Computed values

Formula	Space group	System	Functional	Remark	Result	measured
low-temperature monoclinic BaBiO$_{3}$	P2$_{1}$/c, No. 14	-	HSE06	-	calculated band gap 0.96 eV	-
In$_{15}$WSe$_{16}$S$_{8}$	Cm, No. 8	-	r2SCAN+rVV10	-	density 4.41 g/cm³; energy above competing phases 174 meV/atom; cohesive energy 3.44 eV/atom	-
Pd$_{5}$Te$_{2}$	C2/m, No. 12	-	r2SCAN	-	energy of formation -0.27 eV/atom	-
Na$_{2}$Pt$_{3}$Ga$_{5}$	Ibam, No. 72	-	r2SCAN	-	energy of formation -0.56 eV/atom	-
Ga$_{2}$Se$_{5}$	C2/m, No. 12	-	r2SCAN+D4	-	shear modulus 15 GPa; Young's modulus 36 GPa	-
BaTe$_{3}$	P$\bar{4}$2$_{1}$m, No. 113	-	r2SCAN+rVV10	-	volume 35.0 Å³/atom	-
HfBi$_{4}$	P4/mcc, No. 124	-	r2SCAN+rVV10	-	volume 30.3 Å³/atom	-
InGa$_{2}$AlO$_{6}$	Cm, No. 8	-	HSE06	-	calculated least direct gap 4.17 eV; density 5.67 g/cm³; energy above competing phases 47 meV/atom	-
Cu$_{18}$Sc$_{17}$SbO$_{36}$(10$\bar{1}$0) surface	P$\bar{3}$m1, No. 164	-	r2SCAN	-	surface energy 0.77 J/m2	-
rock-salt ScS	Fm-3m	-	r2SCAN	-	density 3.62 g/cm³; cohesive energy 5.60 eV/atom; states at Fermi level 0.512 per eV per atom	density 3.66 g/cm³ (x-ray)
SmCoGe$_{2}$(1 3 1) surface	Cmcm, No. 63	-	RPBE	-	adsorption energy of N by RPBE -0.02 eV	-
Li$_{2}$HfMoO$_{6}$	R3, No. 146	-	r2SCAN	-	volume 10.6 Å³/atom	-
K$_{3}$Bi$_{2}$I$_{6}$Br$_{3}$(02$\bar{2}$1) surface	P$\bar{3}$m1, No. 164	-	r2SCAN+rVV10	perhaps lowered by a distortion	surface energy 0.14 J/m2	-
NbFeAl	Cmcm, No. 63	-	BEEF-vdW	-	energy of formation -0.32 eV/atom	-
K$_{3}$VO$_{4}$(1 1 0) surface	I$\bar{4}$2m, No. 121	-	r2SCAN	-	surface energy 0.33 J/m2	-
ReP$_{3}$	Pnma, No. 62	-	r2SCAN	-	bulk modulus 182 GPa	-
M'-type YTaO$_{4}$	-	Ca$_{Y}$ defect	the study of a defect (r2SCAN, against HSE06's band edges, with one trapped carrier's self-interaction removed)	-	defect's formation energy in mid-gap, under the growth that favours it -0.02 eV	-
CaSnF$_{6}$	R$\bar{3}$, No. 148	-	r2SCAN+U	-	volume 17.1 Å³/atom	-
Hf$_{2}$Ta$_{2}$Al$_{3}$	P6/mmm, No. 191	-	r2SCAN	-	surface energy of the lowest termination of the easiest face 1.81 J/m²; work function of the lowest termination of the easiest face 4.55 eV	-
half-Heusler TiPtSn	F-43m	-	r2SCAN	-	volume 19.8 Å³/atom	volume 19.48 Å³/atom (diffraction)
Ni6ZnGa8	R-3	-	r2SCAN	-	energy of formation -0.41 eV/atom	-
Cu$_{2}$CdGeTe$_{2}$Se$_{2}$	C2, No. 5	F$_{i}$ defect	a hydrogen-like model (on r2SCAN+rVV10's band mass)	a hydrogen-like estimate	defect's acceptor level, above the valence-band top 0.04 eV; defect's deepest level, from the nearer band edge 0.04 eV	-
ordered W$_{0.125}$Mo$_{0.875}$F$_{6}$	Immm, No. 71	-	HSE06+D3	-	calculated band gap 6.13 eV	-
Fe$_{5}$Ir$_{3}$(1 1 0) surface	Cmmm, No. 65	-	r2SCAN	-	surface energy 2.66 J/m2	-